PET-MAD-S 1.6 (machine-learned potential) run on V₃P (Pm3̄n, cubic) finished: average volume per atom = 12.1 Å³/atom
r²SCAN+D4 run on As₂Se₃ (P3̄m1, trigonal) finished: average volume per atom = 23.4 Å³/atom; vs measured: As2Se3 (P21/c): volume 25.93 Å³/atom (diffraction)
MACE-MPA-0 (machine-learned potential) run on IrPt₅ (P4/mmm, tetragonal) finished: average volume per atom = 15.5 Å³/atom
r²SCAN+rVV10 run on TiPtS₂Se₂ (P3̄m1, trigonal) finished: average volume per atom = 20.5 Å³/atom
optPBE-vdW run on CaCu2SiS4 (I-42m) finished: average volume per atom = 20.3 Å³/atom
DFT-PBEsol run on NaLiZnS₂ (P3m1, trigonal) finished: average volume per atom = 17.9 Å³/atom
MACE-MPA-0 (machine-learned potential) run on Cd₂SnZn₂Te₅ (Imm2, orthorhombic) finished: average volume per atom = 35.9 Å³/atom
DFT-PBEsol run on Li₃N (Pm3̄m, cubic), +1% uniaxial strain parallel to [001] finished: average volume per atom = 14.4 Å³/atom; vs measured: unstrained Li3N (P6/mmm): volume 11.36 Å³/atom (diffraction)